DFT results

Q: What does HSEsol give for MgGa2Te4 (space group I-4)?
A: The V/N is 31.5 Å³/atom.

Task: estimate the r2SCAN result for BRh₃Zr (space group Pm3̄m).
Answer: E_f -0.80 eV/atom

Task: estimate the r2SCAN result for CdCu₂GeSeTe₃ (space group Cm).
Answer: maximum directional lattice thermal conductivity at room temperature from the Boltzmann transport equation with r2SCAN 4.41 W m⁻¹ K⁻¹

Q: What does r2SCAN+rVV10 give for RbTe₂Y (space group P6₃/mmc)?
A: The V/N is 36.8 Å³/atom.

Task: estimate the r2SCAN result for AgAlCd₂O₄ (space group I4̄2m).
Answer: ε_∞ (r2SCAN) 4.70

Q: What does r2SCAN give for the (010) surface of Al₂Cu₃La (space group Cmmm)?
A: The surface energy is 1.38 J/m2.

Q: What does r2SCAN's bands fitted to HSE06's (with spin-orbit coupling) give for InSbTe₃ (space group R3m) (temperature: 300, bands: hse06, doping: 19)?
A: The E_g used (HSE06+SOC, < 0 for band overlap) is 0.12 eV.

Task: estimate the r2SCAN+rVV10 result for monoclinic barium bismuth oxide (space group C2/m).
Answer: calculated density 7.97 g/cc, E_compound − E_competing phases -23 meV per atom and cohesive energy of the solid 4.71 eV/atom
In experiments on BaBiO3 (orthorhombic), the density is 7.88 g/cm³.

Task: estimate the r2SCAN result for the (102) surface of BaBS3 (space group P21/c).
Answer: surface energy 0.31 J/m2

Q: What does r2SCAN give for Ba₄Fe₂I₅S₄ (space group I4/m)?
A: The IR intensity of the strongest mode is 486 km/mol per formula unit, the ΣI_IR/V (all modes) is 4.09 km/mol per Å³, the strength of the most intense infrared absorption line normalised to the summed strength of all lines is 24 % and the highest zone-centre vibrational wavenumber excluding the longitudinal-optical (LO) shift is 393 cm-1.

Task: estimate the strained cells' levels (r2SCAN, without spin-orbit coupling) result for Ca3CdO4 (space group Pmmn).
Answer: hole deformation potential 1.0 eV

Task: estimate the r2SCANh result for Bi₄O₇ (space group P1̄).
Answer: ε_s 34.0

Q: What does r2SCAN+rVV10 give for Au₁₀Bi₃Ca₂ (space group R3m)?
A: The shear modulus μ is 28 GPa and the Young modulus is 77 GPa.

Q: What does r2SCAN give for Sc2S (space group P-3m1)?
A: The calculated density is 3.26 g/cc, the E_compound − E_competing phases is 17 meV per atom, the cohesive energy of the solid is 5.07 eV/atom and the DOS at the Fermi level is 0.56 per eV per atom.

Q: What does r2SCAN give for Ni₃Zr₂ (space group Fdd2)?
A: The calculated density is 7.92 g/cc, the E_compound − E_competing phases is 54 meV per atom, the cohesive energy of the solid is 5.45 eV/atom and the DOS at the Fermi level is 0.65 per eV per atom.
Measurements on Ni3Zr2 (amorphous) find a density of 7.81 g/cm³.

Q: What does r2SCAN give for ThB6 (space group Pm-3m)?
A: The V/N is 9.9 Å³/atom.
In the lab, ThB6 (Pm-3m) shows a volume of 9.80 Å³/atom (diffraction).